Crystal & Symmetry & Case & Functional & Remark & Result & lab value \\
\hline
alpha-calcium fluoride & - & - & DFT-r2SCAN & - & calculated smallest direct gap 8.293 eV & smallest direct gap 12.1 eV (far-UV reflectance) \\
Mg7Se5Te2 & R3m & - & DFT-HSE06 & - & calculated smallest direct gap 2.447 eV & - \\
LiBiSi$_{2}$O$_{6}$ & R3, No. 146 & - & GW (G0W0 from HSE06) & - & calculated smallest direct gap 5.588 eV & - \\
gallium arsenate & C222$_{1}$, No. 20 & - & DFT-r2SCAN & - & calculated smallest direct gap 4.024 eV & - \\
Al3GaBP5 & Cm & +2% uniaxial strain along [001], other dimensions held & DFT-HSE06 & - & calculated smallest direct gap 1.881 eV; strain-induced change in total energy 3.708 meV/atom; uniaxial normal stress (compression negative) 3.244 GPa & - \\
AgAlGeO$_{4}$ & I$\bar{4}$, No. 82 & (001)-plane biaxial strain: +1.2% & DD-PBE0 & - & calculated smallest direct gap 3.507 eV & - \\
aluminum niobate & P2$_{1}$2$_{1}$2, No. 18 & (100)-plane biaxial strain: +1% & DSH & - & calculated smallest direct gap 4.861 eV & - \\
ScY6GaN8 & P3m1 & - & DFT-PBEsol & - & calculated smallest direct gap 1.001 eV & - \\
Sn$_{4}$H$_{8}$N$_{2}$S$_{2}$ & C2/c, No. 15 & (001)-plane biaxial strain: +1% & DFT-HSE06 & - & calculated smallest direct gap 2.857 eV & - \\
Al$_{3}$GaInP$_{5}$ & R3m & (0001)-plane biaxial strain: +3.6%, cell clamped out of plane & DFT-r2SCAN & - & calculated smallest direct gap 1.417 eV & - \\
HgCdZnSe$_{3}$ & Imm2, No. 44 & - & M06-SX & - & calculated smallest direct gap 1.211 eV & - \\
AtIBr2 & Cmc21 & at 4 GPa & SOGGA11-X & - & calculated smallest direct gap 2.608 eV & - \\
C$_{13}$H$_{12}$Cl$_{2}$N$_{2}$OZn & P$\bar{1}$, No. 2 & - & revPBE0 & - & calculated smallest direct gap 3.804 eV & - \\
Pb$_{2}$CdSnTe$_{4}$ & R3m, No. 160 & uniaxial [0001] strain of -1.5%, laterally clamped & DFT-PBEsol & doubtful: the gap is so narrow that the bands may be crossed or inverted & calculated smallest direct gap 0.429 eV & - \\
HfZrSnO6 & I4mm & - & DFT-r2SCAN & - & calculated smallest direct gap 2.487 eV & - \\
KNaSr$_{2}$Cl$_{6}$ & R3, No. 146 & (10$\bar{1}$0)-plane biaxial strain: -2.4% & DFT-HSE06 & - & calculated smallest direct gap 6.641 eV; directional harmonic mean hole mass ⟨1/m$_{h}$*⟩⁻¹ 1.554 m0; strain-induced change in total energy 3.619 meV/atom; mean in-plane normal stress in the tension-positive convention -0.679 GPa & - \\